According to MACE-MPA-0 (a learned potential that was trained on PBE), at its own relaxed structure and not DFT's, C14 ScMn2 [P63/mmc] has a volume of 14.1 Å³/atom.
Experiment gives Fe2SrAs2 (I4/mmm) a volume of 19.04 Å³/atom (diffraction). At the r2SCAN0 level, Fe2SrAs2 [I4/mmm, no. 139] shows a volume of 20.9 Å³/atom.
When TaC (Fm-3m) is measured, the volume is 11.04 Å³/atom (diffraction). According to DFT-PBE, rock-salt TaC [Fm-3m] has a volume of 11.2 Å³/atom.
At the r2SCANh level, Ga3Ce3Ge2O10S3 [P-62c, no. 190] shows a volume of 15.6 Å³/atom.
Experimentally, VCeO4 (I41/amd) has a volume of 14.73 Å³/atom (diffraction). According to r2SCAN+U, zircon-type VCeO4 has a volume of 14.8 Å³/atom.
As measured, Nd3Te4 (I-43d) has a volume of 29.95 Å³/atom (diffraction). According to LAK, Th3P4-type Nd3Te4 has a volume of 32.9 Å³/atom.
Experimentally, YbS (Fm-3m) has a volume of 22.87 Å³/atom (diffraction). According to r2SCAN, at 300 K with vibrations, rock-salt YbS [Fm-3m] has a volume of 21.8 Å³/atom.
As measured, TiC (Fm-3m) has a volume of 10.13 Å³/atom (diffraction). According to r2SCANh, rock-salt TiC has a volume of 10.1 Å³/atom.
Experimentally, Co (P63/mmc) has a volume of 11.07 Å³/atom (diffraction). At the revPBE level, hcp Co [P6_3/mmc, no. 194] shows a volume of 11.1 Å³/atom.
When PtSe2 (P-3m1) is measured, the volume is 20.18 Å³/atom (diffraction). At the SCAN level, PtSe2 [P-3m1, no. 164] shows a volume of 22.9 Å³/atom.
According to BLYP, CrP4 [C2/c, no. 15] has a volume of 16.4 Å³/atom.
In experiments on LaPO4 (P21/c), the volume is 12.79 Å³/atom (diffraction). At the AM05 level, monoclinic LaPO4 shows a volume of 12.8 Å³/atom.
In experiments on Cr3Si (Pm-3n), the volume is 11.81 Å³/atom (diffraction). According to DFT-PBE, A15 Cr3Si has a volume of 11.5 Å³/atom.
When PbTaSe2 (P-6m2) is measured, the volume is 23.96 Å³/atom (diffraction). According to DFT (LDA), PbTaSe2 [P-6m2] has a volume of 23.1 Å³/atom.
As measured, HoN (Fm-3m) has a volume of 14.44 Å³/atom (diffraction). At the r2SCAN+D4 level, HoN [Fm-3m, no. 225] shows a volume of 14.2 Å³/atom.
When Zn2BaAs2 (Pnma) is measured, the volume is 23.19 Å³/atom (diffraction). According to r2SCANh, alpha-Zn2BaAs2 [Pnma, no. 62] has a volume of 23.1 Å³/atom.
Experimentally, FePt3 (Pm-3m) has a volume of 14.42 Å³/atom (diffraction). At the r2SCANh level, L12 FePt3 [Pm-3m] shows a volume of 14.7 Å³/atom.
In the lab, Rb4GeP4S12 (C2/c) shows a volume of 27.35 Å³/atom (293 K, diffraction). At the MS2 level, Rb4GeP4S12 [C2/c, no. 15] shows a volume of 28.8 Å³/atom.
When GaS (P63/mmc) is measured, the volume is 21.57 Å³/atom (diffraction). According to PET-OMATPES (a learned potential that was trained on r2SCAN), at its own relaxed structure and not DFT's, hexagonal GaS has a volume of 22.0 Å³/atom.
Experimentally, Ta4Na2O11 (R-3c) has a volume of 11.92 Å³/atom (293 K, diffraction). At the DFT-HSE06 level, natrotantite (Ta4Na2O11) shows a volume of 11.9 Å³/atom.
Measurements on Ru (P63/mmc) find a volume of 13.57 Å³/atom (diffraction). At the r2SCAN+rVV10 level, hcp Ru shows a volume of 13.4 Å³/atom.
In experiments on Fe3Pt (Pm-3m), the volume is 14.49 Å³/atom (diffraction). According to MACE-MPA-0 (a learned potential that was trained on PBE), at its own relaxed structure and not DFT's, L12 Fe3Pt [Pm-3m] has a volume of 13.1 Å³/atom.
When NiGd (Cmcm) is measured, the volume is 20.62 Å³/atom (diffraction). At the HSE06+D3 level, NiGd [Cmcm, no. 63] shows a volume of 19.1 Å³/atom.
At the BEEF-vdW level, GaZrPd2 [Fm-3m, no. 225] shows a volume of 17.1 Å³/atom.